| Formula | Symmetry | System | Method | Remark | Result | measured |
|---|---|---|---|---|---|---|
| Ta<sub>4</sub>Co<sub>3</sub>Ir<sub>3</sub>Al<sub>6</sub> | #42 | Fmm2-type order, 75% pairs of dissimilar atoms | PBEsol+DMFT | - | largest lasting moment of a d shell in the paramagnet 0.563 μB; largest instantaneous moment of a d shell 1.550 μB; mass enhancement of the quasiparticles 1.328 | - |
| AgF<sub>2</sub>H | #166 | - | LDA | doubtful | hole mass (harmonic mean over directions) 4.583 m_e | - |
| SrPb3 | Pm-3m | - | GW (G₀W₀@PBE) | - | computed band gap 0.00 eV | band gap = 0 eV (a metal, no gap) |
| BaCaSnBiO<sub>6</sub> | #216 | - | rSCAN | - | density of states within about 0.2 eV of the Fermi level 0.108 states/eV per atom | - |